Within r2SCAN, neutral Cu<sub>i</sub> in half-Heusler MgCuSb (24-atom cell) is found to have a DOS within ~0.4 eV of E<sub>F</sub> of 0.154 states/eV per atom. The (101) facet of Pr<sub>2</sub>O<sub>2</sub>Te (praseodymium oxytelluride) in I4/mmm (3.8 Å film) was studied in HSE06, where its maximum atom-resolved spin moment equals 1.902 Bohr magnetons. Within r2SCAN, the (11-20) surface of Ba2Rh in P-3m1 (4.4 Å film) is found to have a specific surface energy of 0.29 J m-2. Neutral V<sub>In</sub> in Mg<sub>3</sub>Ir<sub>2</sub>RhIn<sub>3</sub> in P-62m (27-atom cell, from the pure elements) was studied in r2SCAN (remark: doubtful), where its defect formation enthalpy ΔH<sub>f</sub> equals 2.03 eV. Within r2SCAN, the (101) surface of TiNi4Al5 in P4/mmm (11.2 Å film) is found to have a mean nearest-neighbour distance of 2.463 Å, a distance between the top and bottom atomic planes of the slab of 10.45 Å and a minimum distance between any two atoms of 2.350 Å. Within r2SCAN, Pd<sub>8</sub>Zn<sub>2</sub>As in Immm is found to have a cell parameter a of 4.406 Å, a b of 5.683 Å, a c-axis length of 13.27 Å, a calculated density of 10.57 g/cm3, a mean nearest-neighbour distance of 2.544 Å and a minimum distance between any two atoms of 2.402 Å. The (10-11) surface of TiPt2Al4 in R-3m (10.9 Å film) was studied in MVS, where its DOS within ~0.2 eV of E<sub>F</sub> equals 0.425 states/eV per atom, its spin polarization near the Fermi level equals 30.38 % and its maximum atom-resolved spin moment equals 0.878 Bohr magnetons. Within r²SCAN+rVV10+SOC, Zn<sub>Na</sub> in NaBGeO<sub>4</sub> in I-4 (1 in 8) (remark: doubtful: it includes the strain energy of another functional's geometry) is found to have a ΔE<sub>sub</sub> of 3.96 eV. CaCo<sub>2</sub>Si<sub>2</sub>N in I4/mmm was studied in PET-OMat-S (machine-learned potential), where its atomic volume equals 13.8 Å^3/atom. Pt<sub>Au</sub> in Sr<sub>8</sub>RhAu<sub>2</sub> in C2/m (1 in 6) was studied in OFR2, where its DOS within ~0.4 eV of E<sub>F</sub> equals 0.680 states/eV per atom. Within PBEsol+DMFT, Mn<sub>4</sub>Co<sub>5</sub>Ni in P4/mmm is found to have a largest paramagnetic-state d-shell local moment at long times of 3.116 Bohr magnetons and a maximum short-time (τ = 0) d-shell moment of 3.377 Bohr magnetons. Fe3Co4Ni5 in P2/m was studied in r2SCAN, where its DOS within ~0.4 eV of E<sub>F</sub> equals 0.649 states/eV per atom, its spin polarization near the Fermi level equals -58.46 % and its maximum atom-resolved spin moment equals 3.056 Bohr magnetons. Within MACE-MPA-0 (machine-learned potential), the (10-10) facet of Sr<sub>6</sub>ZnBi<sub>2</sub> in P-62m (22.9 Å film) is found to have a specific surface energy of 0.35 J m-2. Neutral V<sub>Cd</sub> (site 1 of 3) in Cd<sub>3</sub>Zn<sub>3</sub>STe<sub>5</sub> in P1 (24-atom cell, from the pure elements) was studied in HSE06 (remark: doubtful: it includes the strain energy of another functional's geometry), where its defect formation enthalpy ΔH<sub>f</sub> equals 3.26 eV. Neutral Ba<sub>i</sub> in Ba<sub>4</sub>SrAu<sub>2</sub>O<sub>8</sub> in I4/mmm (30-atom cell, from the pure elements) was studied in PBEsol, where its defect formation enthalpy ΔH<sub>f</sub> equals 0.50 eV. YZn<sub>2</sub>Al<sub>2</sub> in Fmmm was studied in PBEsol, where its atomic volume equals 17.8 Å^3/atom. Mg<sub>4</sub>Zn<sub>3</sub>HgF<sub>8</sub> in R-3m was studied in PET-MAD-S 1.6 (machine-learned potential) (remark: doubtful: the cell and its end members may not have kept one structure), where its mixing energy relative to MgHgF<sub>2</sub> and MgZnF<sub>2</sub> in the R-3m structure equals -0.506 meV per atom. VW<sub>4</sub>CN<sub>4</sub> in P3m1 was studied in PBEsol, where its DOS within ~0.4 eV of E<sub>F</sub> equals 0.399 states/eV per atom. Within LAK, neutral V<sub>Sb</sub> (site 3 of 3) in Ga<sub>6</sub>AlSb<sub>7</sub> in R3 (28-atom cell) (remark: doubtful) is found to have a net μ<sub>spin</sub> per cell of 1 Bohr magnetons. Within MACE-MPA-0 (machine-learned potential), the (11-20) facet of Mg<sub>2</sub>YCu<sub>2</sub>Ge<sub>2</sub> in R-3m (6.3 Å film) (remark: doubtful: the cells may differ in a second way, such as a distortion that only some of them made, so their differences needn't come from the stated change) is found to have a specific surface energy of 1.00 J m-2. Within LDA, neutral v<sub>Sc</sub> (site 2 of 2) in Sc<sub>2</sub>TiVO<sub>6</sub> in R3 (40-atom cell, from the pure elements) (remark: not the ground state; doubtful: it includes the strain energy of another functional's geometry) is found to have a defect formation enthalpy ΔH<sub>f</sub> of 4.87 eV. Within TASK, the (100) facet of Ca<sub>2</sub>Al<sub>3</sub> in Fdd2 (10.1 Å film) is found to have a DOS within ~0.2 eV of E<sub>F</sub> of 0.555 states/eV per atom. The (100) surface of CuNiO2 in C2/m (12.1 Å film) was studied in r²SCAN+rVV10 (remark: doubtful), where its specific surface energy equals 1.03 J m-2. Within HSE06, Cu<sub>3</sub>AgZn<sub>2</sub>Si<sub>2</sub>S<sub>8</sub> in P1 is found to have a calculated density of 4.068 g/cm3, a mean nearest-neighbour distance of 2.214 Å, a cell parameter a of 6.224 Å, a b of 6.596 Å, a c-axis length of 7.378 Å and an average bond length from Cu to its 4 closest atoms of 2.335 Å. Within EV93, In<sub>2</sub>V<sub>2</sub>O<sub>7</sub> in C2/m is found to have a net magnetization of 0.18 μB/atom. Within SevenNet-0 (machine-learned potential), La<sub>2</sub>Zr<sub>2</sub>O<sub>5</sub>Te<sub>2</sub> in I4/mmm is found to have an atomic volume of 20.7 Å^3/atom. Neutral Ir<sub>Al</sub> in VIrCoAl in F-43m (32-atom cell) was studied in r2SCAN (remark: doubtful: the average over energy may be far from the value at the Fermi level itself, and can even change the other way), where its spin polarization near the Fermi level equals 54.67 %. NiPt7Cu in Imm2 was studied in SevenNet-l3i5 (machine-learned potential), where its compression modulus equals 225 GPa. Within HSE06, Ag<sub>2</sub>Al<sub>2</sub>S<sub>3</sub>Se in C2 is found to have a calculated maximum gap around the Fermi energy of 2.923 eV and a calculated electronic gap between occupied and empty levels of 2.923 eV. TaCuZn2 in P4mm was studied in HSE06 (remark: doubtful: it includes the strain energy of another functional's geometry), where its formation energy equals -0.02 eV atom⁻¹. Fe<sub>Mo</sub> in alpha-molybdic oxide in Pnma (6.25% Fe) was studied in HISS (remark: doubtful: the cells may differ in a second way, such as a distortion that only some of them made, so their differences needn't come from the stated change), where its calculated maximum gap around the Fermi energy equals 3.035 eV, its calculated electronic gap between occupied and empty levels equals 3.035 eV, its net μ<sub>spin</sub> per cell equals 4 Bohr magnetons and its maximum atom-resolved spin moment equals 3.772 Bohr magnetons. Measurements on undoped MoO3 (orthorhombic alpha-MoO3, Pnma) find a band gap of 3.2 eV. Within r²SCAN+SOC, Pb<sub>Ga</sub> (site 1 of 2) in MgScGa<sub>6</sub> in P4/mmm (1 in 24) is found to have a DOS within ~0.4 eV of E<sub>F</sub> of 0.381 states/eV per atom.